First-principles data

We ran DFT (r2SCAN) on the (100) surface of hafnium molybdenum germanide HfMoGe (Pnma) (3.5 Å slab) and found that its density of states within about 0.2 eV of the Fermi level is 0.861 states/eV per atom.
We ran r2SCAN+D3(BJ)-ATM on Y4SnC2Bi (P-6m2) and found that its density of states within about 0.2 eV of the Fermi level is 0.332 states/eV per atom.
When Zn substituting for In in Ag2In2Se3Te (C2) (1 in 8) is calculated with hybrid DFT (HSE06), the computed widest gap near the Fermi level is 0.962 eV and the computed gap between filled and empty levels is 0.000 eV.
When Al-site Si (site 2 of 4) in Mo3Al8 intermetallic (C2/m) (1/24 substitution) is calculated with DFT (r2SCAN), the substitution energy is 0.46 eV.
We ran DFT (PBEsol) on the (11-20) surface of potassium zinc antimonide K4ZnSb2 (R-3m) (5.9 Å slab) and found that its ionization energy is 2.36 eV.
When In-site Cd in In2GaBSb4 (Pmm2) (1/8 substitution) is calculated with DFT (r2SCAN), the lattice constant a is 4.241 Å, the lattice constant b is 8.580 Å, the lattice constant c is 6.309 Å, the mean distance from the doped site to its 4 nearest neighbours is 2.763 Å and the change in volume per atom is -0.571 %.
We ran hybrid DFT (HSE06) on a (001)-oriented film of Y2Pt6Al intermetallic (around 12 Å in thickness, indices relative to the ordered structure's axes, outermost Pt exchanged for Cu) and found that its computed band gap is 0.00 eV.
We ran PET-OMAD-S (machine-learned potential) on Pb4SnSe2Te3 (Cm) (remark: without LO-TO splitting) and found that its highest zone-center phonon is 119 cm⁻¹.
We ran DFT (r2SCAN) on a neutral W vacancy in WPt6Ag intermetallic (P4/mmm) (supercell size: 32 atoms, reference: pure elements) and found that its formation energy is 1.74 eV.
We ran hybrid DFT (HSE06) on InAl2Ga2P3As2 (Cm) and found that its mean distance from Al to its 4 nearest neighbours is 2.412 Å and its mean distance from Ga to its 4 nearest neighbours is 2.417 Å.
We ran MVS on the (11-20) surface of hafnium niobium tungsten nitride HfNb2WN4 (P-6m2) (7.4 Å slab) and found that its work function is 3.99 eV.
When Co7Pd4Ni5 intermetallic (Pmm2) is calculated with EAM (force field), the shear modulus (Hill average) is 52.66 GPa, the Young's modulus (Hill average) is 142.5 GPa and the Poisson's ratio (Hill average) is 0.353.
When TaRh3 intermetallic (P6_3/mmc) is calculated with r2SCAN+SOC, the density of states within about 0.4 eV of the Fermi level is 0.697 states/eV per atom.
We ran PET-OMAD-S (machine-learned potential) on Na-site Cd in potassium sodium copper arsenide K3NaCu2As2 (Pm) (1/4 substitution) and found that its substitution energy is 0.88 eV.
When trirutile-type MgTa2O6 is calculated with hybrid DFT (HSE06), the computed widest gap near the Fermi level is 4.441 eV and the computed gap between filled and empty levels is 4.441 eV. When MgTa2O6 (P42/mnm) is measured, the optical gap is 4.28 eV (at an unstated temperature, from the absorption edge in transmission, on a single crystal).
We ran GAM on the (110) surface of Mn3Au4 (I4/mmm) (9.3 Å film) (remark: not the ground state) and found that its density of states within about 0.2 eV of the Fermi level is 0.528 states/eV per atom, its spin polarisation near the Fermi level is -39.40 % and its largest spin moment on one atom is 4.226 μB.
When Sr2AlGeP (010) (P2_1/m) (16.9 Å slab) is calculated with DFT (PBEsol), the computed smallest direct gap is 0.452 eV.
We ran DFT (LDA) on L10 CoNi (110) (5.1 Å slab) (remark: doubtful: it includes the strain energy of another functional's geometry) and found that its surface energy is 3.10 J/m².
When Pd-site Zn (next to 4 Hf and 8 Pd) in HfPd6Al intermetallic (P4/mmm) (1/24 substitution) is calculated with SevenNet-0 (machine-learned potential), the substitution energy is 0.46 eV.
When Se-site As (next to 1 Rh and 2 Sb) in a sheet of RhSbSe4 (1/24 substitution) is calculated with hybrid DFT (HSE06), the computed widest gap near the Fermi level is 0.566 eV and the largest spin moment on one atom is 0.104 μB.
We ran DFT (r2SCAN) on the vanadium silver sulfide V2AgS4 (Imm2) and found that its density of states within about 0.4 eV of the Fermi level is 0.603 states/eV per atom.
When Pb-site Tl in lead iron niobium oxide Pb2FeNbO6 (I4/mmm) (1/6 substitution) is calculated with BEEF-vdW (remark: not the ground state), the density of states within about 0.4 eV of the Fermi level is 0.220 states/eV per atom, the spin polarisation near the Fermi level is -21.32 % and the largest spin moment on one atom is 3.968 μB.
We ran DFT (PBEsol) on a neutral Ni vacancy in nickel manganese oxide NiMn2O4 (Imma) (supercell size: 28 atoms, reference: pure elements) (remark: doubtful: the cell isn't fully relaxed) and found that its formation energy is 0.70 eV.
When the (10-10) surface of Sc3IrGa5 (P-62m) (22.8 Å film) is calculated with r2SCAN+SOC, the work function is 3.70 eV.
We ran HISS on the cesium magnesium bromide CsMgBr3 (P6_3/mmc) and found that its computed band gap is 5.90 eV.
When P substituting for Si (next to 1 C) in GeSi6C (Amm2) (1 in 24) is calculated with DFT (r2SCAN), the lattice constant a is 3.677 Å, the lattice constant b is 7.404 Å, the lattice constant c is 10.37 Å, the mean distance from the doped site to its nearest neighbour is 1.983 Å and the change in volume per atom is -0.324 %.
We ran SCAN+rVV10 on MgSbSe3 (R-3) and found that its onset of strong absorption (10 per μm) is 1.758 eV, its reflectance at 589 nm is 35.46 %, its refractive index at 589 nm is 3.561, its extinction coefficient at 589 nm is 1.125, its refractive index at 193 nm is 2.008 and its extinction coefficient at 193 nm is 1.905.
We ran HISS on ZnAlAsS (R3m) and found that its computed smallest direct gap is 2.628 eV.
We ran hybrid DFT (HSE06) on Ti-site Ag in D022 TiAl3 (I4/mmm) (1/16 substitution) and found that its substitution energy is 2.01 eV.
When a neutral N vacancy (next to 2 Hf and 4 Sc) in magnesium scandium hafnium nitride MgSc6HfN8 (C2/m) (48 atoms per supercell) is calculated with hybrid DFT (HSE06), the computed widest gap near the Fermi level is 0.495 eV and the computed gap between filled and empty levels is 0.000 eV.
When a 2D form of W3Mo2S5Se5 (Cm) (thickness 1 layer) is calculated with r2SCAN+D3(BJ)-ATM, the cleavage energy is 0.32 J/m².
We ran DFT (r2SCAN) on W4CoCuAl10 (P4/mmm) and found that its density of states within about 0.4 eV of the Fermi level is 0.242 states/eV per atom, its spin polarisation near the Fermi level is -45.61 % and its largest spin moment on one atom is 1.658 μB.